{"compound": "cubic CaVO3", "space_group": "Pm-3m", "method": "WC", "remark": "doubtful: the k-mesh, or the interpolation on it, may be too coarse", "spin polarization near the Fermi level [%]": 10.75, "maximum local spin moment [μB]": 0.233}
{"compound": "MnFe6Al5", "space_group": "Cmmm", "method": "PBEsol", "remark": "doubtful", "spin polarization near the Fermi level [%]": -18.99}
{"compound": "Ce₂Se₂BrCl", "space_group": "#115", "system": "+2% axial strain along [001] at fixed cross-section", "method": "PBEsol", "spin polarization near the Fermi level [%]": 98.08, "maximum local spin moment [μB]": 0.945, "strain-induced change in total energy [meV atom⁻¹]": 3.645, "uniaxial stress (tension positive) [GPa]": 2.542}
{"compound": "uranium diantimonide", "space_group": "#62", "method": "PBEsol", "remark": "doubtful: differences from other cells or methods may come from unequal k-meshes, smearings or other settings", "spin polarization near the Fermi level [%]": 82.66}
{"compound": "Mn4Co8Sn3Si", "space_group": "R-3m", "method": "PBEsol", "remark": "doubtful: the average over energy may be far from the value at the Fermi level itself, and can even change the other way", "spin polarization near the Fermi level [%]": 53.12}
{"compound": "Sn₂V₂S₇Se", "space_group": "#156", "system": "at 1 GPa", "method": "rVV10", "spin polarization near the Fermi level [%]": 80.60, "maximum local spin moment [μB]": 1.152}
{"compound": "Mn₆ZrGe₆", "space_group": "#191", "system": "moments aligned in the same direction", "method": "r2SCAN", "remark": "doubtful", "spin polarization near the Fermi level [%]": -7.86}
{"compound": "Ni₄Au₅", "space_group": "#12", "system": "moments aligned ferromagnetically", "method": "r2SCAN", "remark": "doubtful", "spin polarization near the Fermi level [%]": -60.05}
{"compound": "NiPt₄", "space_group": "#139", "method": "r2SCAN", "remark": "doubtful", "spin polarization near the Fermi level [%]": -26.12}
{"compound": "VHf₂S₆", "space_group": "#148", "system": "at 2 GPa", "method": "rev-vdW-DF2", "spin polarization near the Fermi level [%]": 93.47, "maximum local spin moment [μB]": 1.017}
{"compound": "Co₃FeSc₄", "space_group": "#123", "method": "r2SCAN", "spin polarization near the Fermi level [%]": -36.50, "maximum local spin moment [μB]": 2.424}
{"compound": "MoMnP₂", "space_group": "#194", "method": "HSE06", "remark": "doubtful", "spin polarization near the Fermi level [%]": -34.75, "elastic stiffness coefficient c44 [GPa]": 120.5}
{"compound": "In₅MnYb", "space_group": "#123", "method": "HSE06", "remark": "doubtful", "spin polarization near the Fermi level [%]": 0.33}
{"compound": "Fe6CoNi", "space_group": "P-6m2", "method": "SCAN", "remark": "doubtful", "spin polarization near the Fermi level [%]": -73.40}
{"compound": "Au₃CuNi₈", "space_group": "#187", "system": "at 1.5 GPa", "method": "PBEsol", "remark": "doubtful", "spin polarization near the Fermi level [%]": -40.81}
{"compound": "V₂SnS₆", "space_group": "#12", "system": "moments aligned ferromagnetically", "method": "OFR2", "spin polarization near the Fermi level [%]": 59.44, "maximum local spin moment [μB]": 1.057}
{"compound": "Cu₅In₄Co", "space_group": "#156", "method": "LAK", "remark": "doubtful", "spin polarization near the Fermi level [%]": -7.50}
{"compound": "copper(II) hexafluorotitanate", "space_group": "#163", "method": "PBEsol", "spin polarization near the Fermi level [%]": -99.47, "maximum local spin moment [μB]": 0.770}
{"compound": "SnRh₂U₂", "space_group": "#127", "system": "+4.5% equibiaxial strain in (001)", "method": "LDA", "spin polarization near the Fermi level [%]": 61.20, "maximum local spin moment [μB]": 1.050, "experiment": "unstrained SnRh2U2 (P4/mbm): ordered moment 0.5 μB (single crystal, for U, single-crystal neutron diffraction)"}
{"compound": "PdIr₃Ce₂Si₄", "space_group": "#115", "system": "at 2.5 GPa", "method": "PBEsol", "spin polarization near the Fermi level [%]": 7.91, "maximum local spin moment [μB]": 0.240}
{"compound": "Mn2FeZnC", "space_group": "P4/mmm", "method": "PBEsol", "spin polarization near the Fermi level [%]": -37.09, "polycrystalline shear modulus in the Voigt-Reuss-Hill approximation [GPa]": 75.06, "aggregate Young's modulus Y (VRH) [GPa]": 194.9, "elastic stiffness coefficient c11 [GPa]": 271.0, "elastic stiffness coefficient c12 [GPa]": 92.00, "elastic stiffness coefficient c13 [GPa]": 85.78}
{"compound": "HoFe3B2", "space_group": "P6/mmm", "method": "MGGAC", "spin polarization near the Fermi level [%]": -74.70, "maximum local spin moment [μB]": 3.487}
{"compound": "Mn₃TaZr₂", "space_group": "#123", "system": "+1.6% axial strain along [001] at fixed cross-section", "method": "PBEsol", "remark": "doubtful", "spin polarization near the Fermi level [%]": -33.16}
{"compound": "PdCoAu6", "space_group": "I4/mmm", "method": "PBEsol", "spin polarization near the Fermi level [%]": -60.60, "maximum local spin moment [μB]": 1.879}